According to PBEsol, Se on the Br site in Ag3SBr [No. 146] (25% Se doping) has a computed largest energy gap near the Fermi level of 0.594 eV and a computed highest occupied to lowest unoccupied eigenvalue gap of 0.000 eV. When Ag3SBr (cubic anti-perovskite, Pm-3m) is measured, the band gap is 0.97 eV (film, photothermal deflection spectroscopy).
At the PBEsol level, Pb on the Bi site (site 3 of 3) in trigonal Bi2Pt [No. 157] (5.56% Pb doping) shows an electronic DOS in a window of about ±0.4 eV centered on the Fermi energy of 0.424 states/eV per atom.
According to PET-OMat-S (machine-learned potential), MoTiC (11-20) [No. 156] (7.5 Å thin film) has a γ_surf of 2.99 J/m².
At the PBEsol level, the (100) surface of Cr2AsSb [Pmn21] (5.5 Å film) shows an average nearest-neighbor distance of 2.498 Å, a slab thickness d between the centres of the outermost atoms of 4.065 Å and a minimum atomic pair distance r_min of 2.430 Å.